formula	space group	case	measured	method	volume [Å³ per atom]
BaSnZnSb2	Cmc21	at 2 GPa	-	BEEF-vdW	30.9
ZrSi3Ge4	R3m	-	-	DFT-PBEsol	22.8
Cu2GaBiO6	R3	-	-	DFT-PBEsol	10.8
aluminum monotelluride (AlTe)	Fm-3m	-	-	SCAN	24.6
ThTeF2	Pmmn	ε_[001] = -1.6%, uniaxial	-	OFR2	18.9
VMoN	Imma	-	-	GAM	11.2
caesium tantalate (CsTaO3)	Cmmm	-	-	DFT-HSE06	14.8
TaAu	P4/mmm	-	-	MS0	16.8
BSi2P	I-42d	at 4 gigapascals	-	DFT-r2SCAN	14.7
corundum-type indium(III) sulfide	-	(10-10) in-plane biaxial strain of +0.5%	unstrained In2S3 (R-3c): volume = 21.83 Å³/atom (diffraction)	DFT-PBEsol	22.1
TaNb2Se6H3	Cm	-	-	r2SCAN+D3(BJ)+SOC	16.8
Sc2In3YN6	C2/m	-	-	r2SCAN+D3(BJ)	12.4
Ta5Mo	Cmmm	-	-	DFT-PBEsol	17.2
ordered YSc0.5In0.5N2	P4mm	(001) in-plane biaxial strain of -2%	-	DFT-PBEsol	12.9
ordered CsPbCl2.5Br0.5	Amm2	-	-	DFT-r2SCAN	36.6
WMnRuAl	F-43m	-	-	DFT-PBEsol	13.2
K2AgRhF6	Fm-3m	-	-	rev-vdW-DF2	16.2
CGe7	Pmm2	-	-	DFT-r2SCAN	19.7
Ta2WAl	Fm-3m	-	-	DFT-PBEsol	16.5
Ir2CuPtAl4	C222	-	-	DFT-r2SCAN	13.7
wurtzite zinc telluride	-	-	volume = 27.59 Å³/atom (diffraction)	DFT-PBEsol	27.9
permingeatite (Cu3SbSe4)	-	-	volume = 22.59 Å³/atom (diffraction)	MS-PBEl	22.8
Co8B3C	P422	-	-	DFT (LDA)	8.1
GaBNP	P3m1	(10-10) in-plane biaxial strain of -1.5%	-	vdW-DF-cx	11.7
SnHgS2	P-3m1	-	-	TM	24.9
CaNi2As2	I4/mmm	-	-	DFT-r2SCAN	16.3
Hf2Zr2CN3	Pmmm	-	-	DFT-r2SCAN	12.1
dolomite CaMgC2O6	-	-	volume = 10.72 Å³/atom (diffraction)	DFT-PBEsol	10.6
Ca3YLu2Rh6	Cmmm	-	-	PET-OMat-S (machine-learned potential)	19.8
ordered Ga0.25Al0.75P0.75Sb0.25	Cm	-	-	DFT-r2SCAN	22.5
Ga3AlP3N	Pmm2	-	-	OFR2	17.3
Sc4HfZrCo6	I4/mmm	-	-	SevenNet-0 (machine-learned potential)	15.5